Formula & Symmetry & Case & Functional & Result & measured \\
\hline
silver aluminum sulfide Ag3AlS4 & Pc & - & HSE12s & D(E) averaged from about 0.4 eV below to about 0.4 eV above E_F 0.468 states/eV per atom & - \\
Hf4Zr2FeAs2 & Amm2 & -2% uniaxial strain along [010] & SOGGA & D(E) averaged from about 0.2 eV below to about 0.2 eV above E_F 0.893 states/eV per atom; strain energy per atom 4.445 meV/atom; σ (uniaxial, tension positive) -3.543 GPa & - \\
ordered YAs0.25Sb0.75 & Cmmm & - & PBEsol & calculated bandgap 0.00 eV & - \\
Heusler Co2FeSi & - & ε_[111] = +3%, uniaxial & LDA & D(E) averaged from about 0.2 eV below to about 0.2 eV above E_F 1.349 states/eV per atom; mean magnitude of the group velocity on the Fermi surface 1.995 10⁵ m/s; electron spin polarization in an energy window around E_F -69.86 %; highest spin magnetic moment among all atomic sites 2.523 μB; MAE (positive for easy axis) 0.015 meV/atom; K_u 0.222 MJ/m³ & unstrained Co2FeSi (L2_1 full Heusler, Fm-3m): ordered moment = 2.6 μB (for Fe, 300 K, XMCD at L2) \\